First-principles data

Q: What does r2SCAN meta-GGA give for Rh6Si4Y (P-6m2, hexagonal)?
A: The plasma frequency ω_p is 3.36 eV, the Fermi-surface rms average of v_F is 4.34 ×10⁵ m/s, the λ × ρ_0 is 20.4 ×10⁻¹⁶ Ω m², the minimum plasma energy ħω_p is 3.25 eV, the largest principal plasma frequency is 3.57 eV and the product of bulk resistivity and mean free path (ρ_0λ) along the optimal axis is 18.7 ×10⁻¹⁶ Ω m².

Task: estimate the r2SCAN meta-GGA result for Y2Ag3ZnAl4 (P-4m2).
Answer: plasma frequency ω_p 5.31 eV, Fermi-surface rms average of v_F 7.24 ×10⁵ m/s, λ × ρ_0 13.4 ×10⁻¹⁶ Ω m², minimum plasma energy ħω_p 4.85 eV, largest principal plasma frequency 5.52 eV and product of bulk resistivity and mean free path (ρ_0λ) along the optimal axis 12.3 ×10⁻¹⁶ Ω m²

Q: What does r2SCAN meta-GGA give for B4Co4Dy (P4_2/nmc, tetragonal)?
A: The plasma frequency ω_p is 2.20 eV, the Fermi-surface rms average of v_F is 2.16 ×10⁵ m/s, the λ × ρ_0 is 24.7 ×10⁻¹⁶ Ω m², the minimum plasma energy ħω_p is 1.42 eV, the largest principal plasma frequency is 2.50 eV and the product of bulk resistivity and mean free path (ρ_0λ) along the optimal axis is 20.1 ×10⁻¹⁶ Ω m².

Task: estimate the r2SCAN meta-GGA result for Y2Zn15Ga2 (R-3m).
Answer: plasma frequency ω_p 4.48 eV, Fermi-surface rms average of v_F 7.68 ×10⁵ m/s, λ × ρ_0 19.9 ×10⁻¹⁶ Ω m², minimum plasma energy ħω_p 4.22 eV, largest principal plasma frequency 4.97 eV and product of bulk resistivity and mean free path (ρ_0λ) along the optimal axis 17.2 ×10⁻¹⁶ Ω m²

Q: What does r2SCAN meta-GGA give for La3Ni7Zn2 (R-3m, rhombohedral)?
A: The plasma frequency ω_p is 3.12 eV, the Fermi-surface rms average of v_F is 3.18 ×10⁵ m/s, the λ × ρ_0 is 17.1 ×10⁻¹⁶ Ω m², the minimum plasma energy ħω_p is 2.42 eV, the largest principal plasma frequency is 4.18 eV and the product of bulk resistivity and mean free path (ρ_0λ) along the optimal axis is 9.92 ×10⁻¹⁶ Ω m².

Q: What does r2SCAN meta-GGA give for Cu2Pd3Y3 (Cmcm, orthorhombic)?
A: The plasma frequency ω_p is 3.11 eV, the Fermi-surface rms average of v_F is 3.68 ×10⁵ m/s, the λ × ρ_0 is 20.6 ×10⁻¹⁶ Ω m², the minimum plasma energy ħω_p is 2.53 eV, the largest principal plasma frequency is 3.78 eV and the product of bulk resistivity and mean free path (ρ_0λ) along the optimal axis is 14.4 ×10⁻¹⁶ Ω m².

Q: What does r2SCAN meta-GGA give for B2CCo2Tm (I4/mmm, tetragonal)?
A: The plasma frequency ω_p is 3.22 eV, the Fermi-surface rms average of v_F is 3.04 ×10⁵ m/s, the λ × ρ_0 is 15.4 ×10⁻¹⁶ Ω m², the minimum plasma energy ħω_p is 2.59 eV, the largest principal plasma frequency is 3.49 eV and the product of bulk resistivity and mean free path (ρ_0λ) along the optimal axis is 13.2 ×10⁻¹⁶ Ω m².

Q: What does r2SCAN meta-GGA give for CuLa5 (C2/m, monoclinic)?
A: The plasma frequency ω_p is 2.52 eV, the Fermi-surface rms average of v_F is 2.60 ×10⁵ m/s, the λ × ρ_0 is 22.0 ×10⁻¹⁶ Ω m², the minimum plasma energy ħω_p is 2.26 eV, the largest principal plasma frequency is 2.73 eV and the product of bulk resistivity and mean free path (ρ_0λ) along the optimal axis is 18.8 ×10⁻¹⁶ Ω m².

Task: estimate the r2SCAN meta-GGA result for Ca5GaZn4 (P4/mmm, tetragonal).
Answer: plasma frequency ω_p 5.66 eV, Fermi-surface rms average of v_F 7.16 ×10⁵ m/s, λ × ρ_0 11.7 ×10⁻¹⁶ Ω m², minimum plasma energy ħω_p 5.27 eV, largest principal plasma frequency 5.84 eV and product of bulk resistivity and mean free path (ρ_0λ) along the optimal axis 11.0 ×10⁻¹⁶ Ω m²

Q: What does r2SCAN meta-GGA give for cupric sulfide (F-43m, cubic)?
A: The plasma frequency ω_p is 5.91 eV, the Fermi-surface rms average of v_F is 5.27 ×10⁵ m/s and the λ × ρ_0 is 7.78 ×10⁻¹⁶ Ω m².
Measurements on CuS (P63/mmc) find a plasma energy of 4.02 eV (nanostructure, Drude fit).

Q: What does r2SCAN meta-GGA give for B2CoMn2 (P4/mbm, tetragonal)?
A: The plasma frequency ω_p is 3.19 eV, the Fermi-surface rms average of v_F is 3.20 ×10⁵ m/s, the λ × ρ_0 is 17.2 ×10⁻¹⁶ Ω m², the minimum plasma energy ħω_p is 3.14 eV, the largest principal plasma frequency is 3.21 eV and the product of bulk resistivity and mean free path (ρ_0λ) along the optimal axis is 16.9 ×10⁻¹⁶ Ω m².

Task: estimate the r2SCAN meta-GGA result for NiPdAs4 (P21/c).
Answer: plasma frequency ω_p 2.23 eV, Fermi-surface rms average of v_F 4.04 ×10⁵ m/s, λ × ρ_0 42.1 ×10⁻¹⁶ Ω m², minimum plasma energy ħω_p 2.11 eV, largest principal plasma frequency 2.33 eV and product of bulk resistivity and mean free path (ρ_0λ) along the optimal axis 39.6 ×10⁻¹⁶ Ω m²

Q: What does r2SCAN meta-GGA give for Mn3Pd4Ag (Pmmm)?
A: The plasma frequency ω_p is 4.26 eV, the Fermi-surface rms average of v_F is 7.06 ×10⁵ m/s, the λ × ρ_0 is 21.1 ×10⁻¹⁶ Ω m², the minimum plasma energy ħω_p is 3.43 eV, the largest principal plasma frequency is 4.71 eV and the product of bulk resistivity and mean free path (ρ_0λ) along the optimal axis is 17.9 ×10⁻¹⁶ Ω m².

Task: estimate the r2SCAN meta-GGA result for Al3HfIr2 (Pmc2_1, orthorhombic).
Answer: plasma frequency ω_p 3.11 eV, Fermi-surface rms average of v_F 4.30 ×10⁵ m/s, λ × ρ_0 23.3 ×10⁻¹⁶ Ω m², minimum plasma energy ħω_p 2.78 eV, largest principal plasma frequency 3.62 eV and product of bulk resistivity and mean free path (ρ_0λ) along the optimal axis 17.4 ×10⁻¹⁶ Ω m²

Task: estimate the r2SCAN meta-GGA result for Ba3Pd2Zn4 (C2/m, monoclinic).
Answer: plasma frequency ω_p 3.16 eV, Fermi-surface rms average of v_F 4.11 ×10⁵ m/s, λ × ρ_0 22.5 ×10⁻¹⁶ Ω m², minimum plasma energy ħω_p 2.29 eV, largest principal plasma frequency 3.76 eV and product of bulk resistivity and mean free path (ρ_0λ) along the optimal axis 17.9 ×10⁻¹⁶ Ω m²

Q: What does r2SCAN+rVV10 give for CeSTe2 (Cmcm, orthorhombic)?
A: The plasma frequency ω_p is 5.72 eV, the Fermi-surface rms average of v_F is 13.0 ×10⁵ m/s, the λ × ρ_0 is 20.0 ×10⁻¹⁶ Ω m², the minimum plasma energy ħω_p is 0.19 eV, the largest principal plasma frequency is 7.02 eV and the product of bulk resistivity and mean free path (ρ_0λ) along the optimal axis is 13.3 ×10⁻¹⁶ Ω m².

Q: What does r2SCAN+rVV10 give for Ba6I3Po2Sb (C2/m, monoclinic)?
A: The plasma frequency ω_p is 2.98 eV, the Fermi-surface rms average of v_F is 6.29 ×10⁵ m/s, the λ × ρ_0 is 35.6 ×10⁻¹⁶ Ω m², the minimum plasma energy ħω_p is 2.87 eV, the largest principal plasma frequency is 3.06 eV and the product of bulk resistivity and mean free path (ρ_0λ) along the optimal axis is 33.9 ×10⁻¹⁶ Ω m².

Q: What does r2SCAN meta-GGA give for Pd3SnTi (Cmcm, orthorhombic)?
A: The plasma frequency ω_p is 3.73 eV, the Fermi-surface rms average of v_F is 4.66 ×10⁵ m/s, the λ × ρ_0 is 17.2 ×10⁻¹⁶ Ω m², the minimum plasma energy ħω_p is 1.68 eV, the largest principal plasma frequency is 4.42 eV and the product of bulk resistivity and mean free path (ρ_0λ) along the optimal axis is 12.3 ×10⁻¹⁶ Ω m².

Q: What does r2SCAN meta-GGA give for Ca2CrMnN4 (Pmmn, orthorhombic)?
A: The plasma frequency ω_p is 0.32 eV, the Fermi-surface rms average of v_F is 1.23 ×10⁵ m/s, the λ × ρ_0 is 661 ×10⁻¹⁶ Ω m², the minimum plasma energy ħω_p is 0.19 eV, the largest principal plasma frequency is 0.38 eV and the product of bulk resistivity and mean free path (ρ_0λ) along the optimal axis is 508 ×10⁻¹⁶ Ω m².

Q: What does r2SCAN meta-GGA give for AgCa3Pd2 (P4/mmm, tetragonal)?
A: The plasma frequency ω_p is 5.11 eV, the Fermi-surface rms average of v_F is 8.86 ×10⁵ m/s, the λ × ρ_0 is 17.6 ×10⁻¹⁶ Ω m², the minimum plasma energy ħω_p is 4.83 eV, the largest principal plasma frequency is 5.25 eV and the product of bulk resistivity and mean free path (ρ_0λ) along the optimal axis is 16.3 ×10⁻¹⁶ Ω m².

Q: What does r2SCAN meta-GGA give for Ge7Pd12Sr2 (P-6, hexagonal)?
A: The plasma frequency ω_p is 2.65 eV, the Fermi-surface rms average of v_F is 3.02 ×10⁵ m/s, the λ × ρ_0 is 24.1 ×10⁻¹⁶ Ω m², the minimum plasma energy ħω_p is 2.35 eV, the largest principal plasma frequency is 3.16 eV and the product of bulk resistivity and mean free path (ρ_0λ) along the optimal axis is 17.9 ×10⁻¹⁶ Ω m².

Q: What does r2SCAN meta-GGA give for PdPtZnZr (F-43m, cubic)?
A: The plasma frequency ω_p is 5.19 eV, the Fermi-surface rms average of v_F is 5.57 ×10⁵ m/s and the λ × ρ_0 is 10.6 ×10⁻¹⁶ Ω m².

Task: estimate the r2SCAN meta-GGA result for CoCuGeRh (F-43m, cubic).
Answer: plasma frequency ω_p 4.87 eV, Fermi-surface rms average of v_F 6.05 ×10⁵ m/s and λ × ρ_0 13.1 ×10⁻¹⁶ Ω m²

Task: estimate the r2SCAN meta-GGA result for Ag3Cu4 (C2/m, monoclinic).
Answer: plasma frequency ω_p 8.15 eV, Fermi-surface rms average of v_F 11.3 ×10⁵ m/s, λ × ρ_0 8.61 ×10⁻¹⁶ Ω m², minimum plasma energy ħω_p 7.99 eV, largest principal plasma frequency 8.30 eV and product of bulk resistivity and mean free path (ρ_0λ) along the optimal axis 8.24 ×10⁻¹⁶ Ω m²